Computed values

- Cu3Au-type PtCu3, +1.2% uniaxial strain along [001]: DFT-r2SCAN (remark: without LO-TO splitting) highest optical phonon frequency at Γ 233 cm^-1
- trigonal ordered Cd0.5Zn0.5S0.5Se0.5 (space group #156): DFT (LDA) G_VRH 23.03 GPa, Hill Young's modulus EH 62.00 GPa, second-order elastic constant C11 93.37 GPa, second-order elastic constant C12 50.67 GPa, second-order elastic constant C13 47.10 GPa
- tetragonal Ti2HfCN2 (space group #139): MACE-MPA-0 (machine-learned potential) second-order elastic constant C44 155.1 GPa, Poisson's ratio (Voigt–Reuss–Hill average) 0.226, vL (polycrystal) 7.891 km s⁻¹, vt (polycrystal) 4.697 km s⁻¹, elastic-constant Debye temperature TD 705.3 K
- trigonal ordered In0.5Al0.5N (space group #156), +1.6% biaxial strain in the (0001) plane, other dimensions held: HSE06@PBE calculated bandgap energy 1.98 eV [measured: In0.5Al0.5N (alloy, wurtzite, P63mc): optical gap 2.56 eV (film, sputtered on sapphire, degenerate n-type 10^20-10^21 cm-3, Burstein-Moss shifted)]
- tetragonal AlB2P2As (space group #119), +0.5% uniaxial strain along [001]: DFT (LDA) mean atomic volume 14.7 Å^3/atom
- Mg3ZnO4 (space group P4/mmm), -2.4% biaxial strain in the (001) plane: DFT-PBEsol incompressibility 185 GPa
- cubic ordered Mg0.5Zn0.5Al2O4 (space group #216): DFT-PBE (remark: doubtful: it includes the strain energy of another functional's geometry) E_f -2.75 eV per atom
- orthorhombic BaSn intermetallic (space group #63): TPSS (remark: doubtful: it includes the strain energy of another functional's geometry) E_f -0.77 eV per atom
- tetragonal tantalum ruthenium nitride (TaRuN) (space group #129): DFT-PBEsol E_f -0.68 eV per atom
- hexagonal elemental thallium (Tl) (space group #194), at 0.5 GPa: DFT-PBEsol incompressibility 40 GPa [measured: Tl (P63/mmc) at ambient pressure: bulk modulus 36.6 GPa (isothermal)]
- InAlP2 (space group P-4m2), on the lattice of GaAlP2: GLLB-SC calculated bandgap energy 2.38 eV [measured: Al0.5In0.5P (alloy, F-43m): smallest direct gap 2.69 eV (film, 5 K)]
- SiGe (space group P-6m2), -3.6% biaxial strain in the (10-10) plane: DFT-HSE06 (remark: doubtful: the step to a band edge, which was taken from another method's bands, may not hold here) calculated lowest direct bandgap 0.615 eV
- aluminium arsenide (AlAs), -1% uniaxial strain along [001]: DFT-r2SCAN mean atomic volume 22.8 Å^3/atom [measured: unstrained AlAs (F-43m): volume 22.67 Å³/atom (diffraction)]
- alpha-titanium (space group #194), +1.6% biaxial strain in the (0001) plane, other dimensions held: DFT-PBEsol mean nearest-neighbour distance 2.856 angstrom, min. Ti–1NN distance 2.856 angstrom, maximum distance from Ti to its first-shell neighbors 2.949 angstrom
- β-trilithium antimonide, +5.4% shear strain between [001] and [110]: PBEsol+D3(BJ) (remark: doubtful: differences from other cells or methods may come from unequal k-meshes, smearings or other settings) effective mass of electrons 0.37 m_e
- hexagonal TiTaRu2 intermetallic (space group #187): DFT-PBE electronic density of states near the Fermi level (within about 0.2 eV) 0.985 states/eV per atom, ⟨vF⟩ 3.436 10⁵ m/s
- D022 niobium trialuminide (space group #139): TPSS (remark: doubtful: it includes the strain energy of another functional's geometry) E_f -0.44 eV per atom
- CsCl-type PdCa (space group #221): DFT-r2SCAN E_f -0.66 eV per atom
- cubic boron nitride (BN) (space group #216), -1% biaxial strain in the (111) plane: PW91 mean atomic volume 5.8 Å^3/atom [measured: unstrained BN (F-43m): volume 5.91 Å³/atom (diffraction)]
- rock-salt strontium monoselenide (space group #225), -2.4% uniaxial strain along [110], other dimensions held: revPBE (remark: doubtful) effective mass of electrons 0.40 m_e
- tetragonal TiCoCuAl intermetallic (space group #99): DFT-PBE E_f -0.35 eV per atom
- KBiS2 (space group R-3m), on the lattice of TlBiS2: DFT-PBE calculated bandgap energy 1.42 eV [measured: unstrained KBiS2 (R-3m): band gap 1.55 eV (powder, diffuse reflectance)]
- Ruddlesden-Popper dibarium stannate (space group #139): PET-OMat-S (machine-learned potential) direction-averaged lattice contribution to the thermal conductivity at 300 K 3.940 W/(m K), phonon thermal conductivity perpendicular to the c-axis at 300 K 4.565 W/(m K), c-axis phonon thermal conductivity κph at T = 300 K 2.690 W/(m K), direction-averaged lattice contribution to the thermal conductivity at 300 K with every element isotopically pure 3.954 W/(m K)
- cubic ordered Sn0.25Si0.75C (space group #215): PET-OMAD-S (machine-learned potential) mean atomic volume 11.6 Å^3/atom
- rhombohedral titanium vanadium carbide (TiVC2) (space group #166): PET-OMat-S (machine-learned potential) mean atomic volume 9.6 Å^3/atom
- fcc Ir (space group Fm-3m), -3% biaxial strain in the (001) plane: DFT-PBEsol mean atomic volume 13.5 Å^3/atom [measured: unstrained Ir (Fm-3m): volume 14.15 Å³/atom (diffraction)]
- rutile tin(IV) oxide (space group #136), at 4 GPa: HSE06@PBE calculated lowest direct bandgap 2.931 eV [measured: SnO2 (rutile, P42/mnm) at ambient pressure: band gap 3.7 eV (0 K)]
- cubic ordered Hf0.25Zr0.75C (space group #221): rev-vdW-DF2 electronic density of states near the Fermi level (within about 0.4 eV) 0.151 states/eV per atom
- chalcopyrite silver aluminum ditelluride: PET-OMAD-S (machine-learned potential) mean atomic volume 30.0 Å^3/atom [measured: volume 29.31 Å³/atom (diffraction)]
- trigonal trimagnesium diantimonide (Mg3Sb2) (space group #164): GW (G0W0@PBE) calculated lowest direct bandgap 1.671 eV
- tetragonal titanium aluminum nitride (TiAlN2) (space group #115): DFT-PBEsol second-order elastic constant C13 155.7 GPa, second-order elastic constant C33 288.6 GPa, second-order elastic constant C44 97.64 GPa, Poisson's ratio (Voigt–Reuss–Hill average) 0.317, vL (polycrystal) 9.064 km s⁻¹, vt (polycrystal) 4.689 km s⁻¹
- LiYTe2 (space group R-3m): WC effective mass of electrons 0.36 m_e